When rock-salt strontia is calculated with rev-vdW-DF2, the volume is 18 Å³/atom. Experimentally, it has a volume of 17.01 Å³/atom (diffraction).